DFT results

Formula, Space group, System, measured, Theory, Result
Pb3SnTe4, #123, -, -, PBEsol, cell length a 4.520 angstrom; unit cell dimension c 12.79 angstrom
CaCl2-type calcium bromide, -, -, "a = 6.584, b = 6.871, c = 4.342 Å (diffraction, on the paper's own axes), density 3.353 g/cm³ (orthorhombic, 298 K)", r²SCAN, cell length a 6.587 angstrom; b 6.936 angstrom; unit cell dimension c 4.343 angstrom; D_calc 3.345 g/cm3; mean nearest-neighbor separation 2.900 angstrom; Br–neighbour distance averaged over the 3 closest atoms 2.906 angstrom
LaOPZn, #129, "Bi_Zn, -2.4% biaxial strain in the (001) plane (indexed on the ordered cell), 1 in 8", -, PBE, cell length a 3.948 angstrom; unit cell dimension c 9.356 angstrom; average bond length at the dopant site (8 nearest neighbors) 2.835 angstrom; relative variation of the volume per atom 2.445 %
Ge3N8Si2Sn, #6, -, -, PBE, cell length a 8.042 angstrom; b 3.097 angstrom; unit cell dimension c 8.139 angstrom; D_calc 4.752 g/cm3; mean nearest-neighbor separation 1.811 angstrom; β (conventional cell) 119.5 deg
AlB2-type tantalum diboride, #191, "ε_biaxial = +0.75%, strain plane (0001)", "unstrained TaB2 (C32, P6/mmm): a = 3.065, c = 3.283 Å (73 at% B, quenched)", PBE, cell length a 3.121 angstrom; unit cell dimension c 3.313 angstrom
Ge3Se8Sn, #81, -, -, PBEsol, cell length a 5.817 angstrom; unit cell dimension c 9.843 angstrom
AuInTe2, #160, "Cd_Au, 1 out of 7", -, PBEsol, cell length a 4.579 angstrom; unit cell dimension c 21.93 angstrom; average bond length at the dopant site (4 nearest neighbors) 2.824 angstrom; relative variation of the volume per atom 1.495 %
Ge3Sn, P-4m2, -, -, r²SCAN, cell length a 4.169 angstrom; unit cell dimension c 5.927 angstrom
AsGa5InP5, #1, -, -, PBEsol, cell length a 3.903 angstrom; b 6.890 angstrom; unit cell dimension c 10.35 angstrom; D_calc 4.464 g/cm3; mean nearest-neighbor separation 2.323 angstrom; In–neighbour distance averaged over the 4 closest atoms 2.532 angstrom
AlMo6Pt, #200, -, -, PBE, cell length a 4.988 angstrom
Y2Al2GeSi, C2/m, "As substituting for Ge, 16.7% As", -, PBE, cell length a 15.48 angstrom; b 4.045 angstrom; unit cell dimension c 10.38 angstrom; average bond length at the dopant site (9 nearest neighbors) 2.896 angstrom; relative variation of the volume per atom -0.039 %
Al3As5Ga3Sb, #156, "Se_As (site 3 of 5), 1 out of 15", -, PBE, cell length a 4.121 angstrom; unit cell dimension c 20.31 angstrom; average bond length at the dopant site (4 nearest neighbors) 2.613 angstrom; relative variation of the volume per atom 0.660 %
AlIn2NP2, #156, -, -, PBEsol, cell length a 3.839 angstrom; unit cell dimension c 9.511 angstrom; D_calc 4.549 g/cm3; mean nearest-neighbor separation 2.278 angstrom; shortest interatomic distance 2.157 angstrom
BiSb3Se3Te3, #8, "Zn_Sb (site 1 of 3), 1 out of 9", -, PBE+D3(BJ), cell length a 7.158 angstrom; b 4.172 angstrom; unit cell dimension c 19.37 angstrom; average bond length at the dopant site (6 nearest neighbors) 2.862 angstrom; relative variation of the volume per atom -1.823 %
InGa3N4, P3m1, -, -, PBE, cell length a 3.302 angstrom; unit cell dimension c 10.82 angstrom
C2Ge3S2, #143, "Sb_S (3-fold site), 1 out of 8", -, r²SCAN, cell length a 9.909 angstrom; unit cell dimension c 3.295 angstrom; average bond length at the dopant site (3 nearest neighbors) 2.561 angstrom; relative variation of the volume per atom 2.626 %